First-principles data

Ca4O3F2 (C2/m); PET-OMAD-S (machine-learned potential); minimum optical phonon frequency ω_min at the Γ point (imaginary modes negative): 129.7 cm⁻¹; average κL at 300 K: 6.120 W/mK; isotropic average of the lattice thermal conductivity tensor at 300 K in the absence of isotopic disorder: 6.163 W/mK
LuAl (Pm-3m); vdW-DF-C09; elastic stiffness c44: 82.26 GPa; νH: 0.272
NaGe2H3O5 (P1); GGA-PBEsol (remark: doubtful); mh* (harmonic average over directions): 2.332 m0
Ta2WCN2 (Pm); HSE; formation energy: -0.71 eV per atom
ZrSi (P2_1/m); HSE; volume per atom: 17.4 Å^3/atom [measured: ZrSi (Cmcm): volume 17.49 Å³/atom (diffraction)]
ScIn2N3 (Cmc2_1); HSE; theoretical bandgap: 1.81 eV
Na2CuAg3Cl6 (C2); PET-OMat-S (machine-learned potential); bulk modulus B0: 26 GPa
GaAl2P3 (I-4m2), under 2 GPa pressure; GGA-PBEsol; minimum optical phonon frequency ω_min at the Γ point (imaginary modes negative): 105.0 cm⁻¹; average κL at 300 K: 39.95 W/mK; κL (⊥ c, 300 K): 44.29 W/mK; isotropic average of the lattice thermal conductivity tensor at 300 K in the absence of isotopic disorder: 40.76 W/mK
Al2S2ClBr (Cm), under biaxial strain of +1.2% in the (010) plane; HSE06+D3; volume per atom: 27.2 Å^3/atom
MgZnK2F6 (Fm-3m); vdW-DF3-opt1 (remark: without LO-TO splitting); maximum zone-center phonon frequency (no LO-TO splitting): 526 cm⁻¹
Cu2Al2SeS3 (C2); PET-OMAD-S (machine-learned potential); volume per atom: 18.8 Å^3/atom
MnAlPb (Pnma); GGA-PBEsol; volume per atom: 18.9 Å^3/atom
Na2AsPS4 (P1), +2% uniaxial deformation along [001]; GGA-PBEsol; strain energy Es: 0.400 meV atom⁻¹; tension-positive uniaxial stress: 0.288 GPa
Li3Nb3FeOs2Sn3 (Imm2); N12-SX (remark: doubtful: it includes the strain energy of another functional's geometry); formation energy referenced to the F-43m phases of LiNbFeSn and LiNbOsSn: 6.184 meV atom⁻¹
AgCuHgGeS4 (I-4); HSE; theoretical smallest direct gap: 1.119 eV; mh* (harmonic average over directions): 0.363 m0
Pt6SiGe3 (C2/m); r²SCAN; volume per atom: 15.8 Å^3/atom
TiAgF6 (P-1), under biaxial strain of +1% in the (001) plane; GGA-PBEsol; magnetization M: 0.12 μB per atom
Rb2HfI6 (R-3); GW (G0W0@PBEsol); theoretical smallest direct gap: 3.877 eV
MgCd3S4 (P-43m); HSE; theoretical bandgap: 2.64 eV
GeS2 (Pnnm), constrained to the PbS2 lattice; TM; theoretical bandgap: 0.68 eV [measured: unstrained GeS2 (amorphous): optical gap 3.15 eV]
In4NP2As (R3m); GGA-PBEsol; volume per atom: 23.4 Å^3/atom
ScZnAsO (P4/nmm); r²SCAN; mh* (harmonic average over directions): 0.364 m0
CsSiTe3 (P-1); DFT-LDA (remark: doubtful: it relaxed to a cell whose proportions differ from the given one's by over 8%; without LO-TO splitting); maximum zone-center phonon frequency (no LO-TO splitting): 386 cm⁻¹
cubic ZnS; GGA-PBEsol; average κL at 300 K: 41.84 W/mK; isotropic average of the lattice thermal conductivity tensor at 300 K in the absence of isotopic disorder: 48.63 W/mK [measured: thermal conductivity 27 W/(m K) (m-ZnS grade)]